{"formula": "chalcopyrite beryllium silicon nitride", "sg": "I-42d, tetragonal", "xc": "r²SCAN", "density [g/cm3]": 3.242, "⟨dNN⟩ [Å]": 1.749, "cell parameter a [Å]": 4.054, "lattice constant c [Å]": 8.120, "average of the 4 shortest interatomic distances from the N site [Å]": 1.756, "experiment": "BeSiN2 (wurtzite, P63mc): density 3.12 g/cm³ (pycnometric)"}
{"formula": "orthorhombic Mn2AlIn3", "sg": "Fmmm, orthorhombic", "xc": "PBEsol", "calculated bandgap [eV]": 0.0}
{"formula": "tetragonal RuPt2CuAl2", "sg": "P-4m2, tetragonal", "xc": "r²SCAN", "out-of-plane (c-axis) ρλ product [10⁻¹⁶ Ω m²]": 37.32}
{"formula": "CsRhSe2", "sg": "P-3m1", "xc": "PBEsol", "calculated bandgap [eV]": 0.8}
{"formula": "cubic CdThF6", "sg": "Fm-3m, cubic", "xc": "HISS", "B0 [GPa]": 66}
{"formula": "BaSrBiTaO6", "sg": "Cm", "xc": "r²SCAN+D3(BJ)", "⟨ε∞⟩": 5.035, "directionally averaged long-wavelength refractive index": 2.244}
{"formula": "rhombohedral SnSiGe2", "sg": "R3m, rhombohedral", "case": "biaxially strained by -1.5% in the (0001) plane", "xc": "PBEsol", "cell parameter a [Å]": 4.053, "lattice constant c [Å]": 20.39, "density [g/cm3]": 5.015, "⟨dNN⟩ [Å]": 2.444, "shortest Sn nearest-neighbour distance [Å]": 2.557, "longest Sn bond length in the first coordination shell [Å]": 2.642}
{"formula": "rhombohedral MgHgSe2", "sg": "R3m, rhombohedral", "xc": "PBEsol", "lowest optical phonon frequency at Γ (imaginary shown as negative) [cm-1]": 31.51, "lattice thermal conductivity κ⊥ (normal to c) at 300 K [W/(m K)]": 2.687}
{"formula": "triclinic BeCu2GeTeSe3", "sg": "P1, triclinic", "xc": "PBEsol", "volume per atom [Å³ per atom]": 21}
{"formula": "L12 Pd3Sn", "sg": "Pm-3m, cubic", "xc": "r²SCAN", "frequency of the highest optical mode at Γ in the computed cell [cm-1]": 208.8}
{"formula": "rhombohedral aluminum monoxycarbide (Al2CO)", "sg": "R-3m, rhombohedral", "case": "biaxially strained by +3% in the (11-20) plane", "xc": "MACE-MPA-0 (machine-learned potential)", "remark": "without LO-TO splitting", "highest Γ-point phonon frequency [cm-1]": 623}
{"formula": "Sr2Ge4Sb3As", "sg": "Cm", "xc": "PBEsol", "GH [GPa]": 31.30, "Young's modulus (Voigt–Reuss–Hill average) [GPa]": 77.15, "ν (Hill average)": 0.232, "polycrystalline P-wave velocity [km s⁻¹]": 3.971, "shear sound speed (polycrystalline) [km s⁻¹]": 2.345, "Debye temperature (elastic) [K]": 259.7}
{"formula": "brookite titanium dioxide", "sg": "Pbca, orthorhombic", "case": "sheared by +6.75% between the [100] and [001] axes", "xc": "r²SCAN", "remark": "without LO-TO splitting", "highest Γ-point phonon frequency [cm-1]": 866, "experiment": "unstrained TiO2 (P42/mnm): highest zone-centre phonon 828 cm⁻¹ (300 K, polarised Raman)"}
{"formula": "orthorhombic InGaO3", "sg": "Cmc2_1, orthorhombic", "case": "under uniaxial strain of +1.5% in the [100] direction", "xc": "MACE-MPA-0+D3(BJ) (machine-learned potential)", "elastic strain energy [meV per atom]": 1.535, "applied uniaxial stress (σ > 0 for tension) [GPa]": 2.556}
{"formula": "monoclinic YScAlN3", "sg": "C2/m, monoclinic", "xc": "PBEsol", "volume per atom [Å³ per atom]": 11}
{"formula": "tetragonal CaTaIr2Al", "sg": "I-4m2, tetragonal", "xc": "SOGGA11", "formation energy [eV per atom]": -0.8}
{"formula": "Ca3Sb2S4Te2", "sg": "R-3m", "case": "-0.75% biaxial strain in the (0001) plane", "xc": "HSE06+D3(BJ)", "remark": "without LO-TO splitting", "highest Γ-point phonon frequency [cm-1]": 337}
{"formula": "KLi2As", "sg": "Pmmn", "xc": "LDA", "formation energy [eV per atom]": -0.6}
{"formula": "tetragonal Rh3Sn", "sg": "I4/mmm, tetragonal", "case": "(100) biaxial strain, ε∥ = -3%, ε⊥ = 0", "xc": "PBEsol", "lowest optical phonon frequency at Γ (imaginary shown as negative) [cm-1]": 164.7}
{"formula": "orthorhombic Rh3PtAl4", "sg": "Pmmm, orthorhombic", "xc": "r²SCAN", "longest Al bond length in the first coordination shell [Å]": 3.194}
{"formula": "monoclinic MgHg2Be2ZnS6", "sg": "Cm, monoclinic", "xc": "PBEsol", "volume per atom [Å³ per atom]": 20}
{"formula": "rhombohedral GaAl6Sb7", "sg": "R3m, rhombohedral", "xc": "r²SCAN", "density [g/cm3]": 4.375, "⟨dNN⟩ [Å]": 2.671, "cell parameter a [Å]": 4.366, "lattice constant c [Å]": 74.77, "average of the 4 shortest interatomic distances from the Sb site [Å]": 2.672}
{"formula": "Si3C", "sg": "Imm2", "case": "-3% biaxial strain in the (001) plane", "xc": "CHGNet 0.3.0 (machine-learned potential)", "elastic strain energy [meV per atom]": 11.31, "avg. in-plane stress (+ = tension) [GPa]": -4.792}
{"formula": "Mg2ZrRh4Ge", "sg": "P4/mmm", "xc": "SevenNet-0 (machine-learned potential)", "formation energy [eV per atom]": -0.7}